DFT results

| Crystal | Space group | System | experiment | Functional | Result |
|---|---|---|---|---|---|
| NiScSi | Pnma, #62 | - | volume 14.81 Å³/atom (diffraction) | a learned potential, at 300 K with vibrations, on a structure that the potential relaxed and DFT didn't | volume at 300 K with vibrations by a learned potential 14.83 Å³ per atom |
| Cd2Ge2NSb3 | C2, #5 | (10-1) face | - | DFT-PBEsol | surface energy 0.38 J/m² |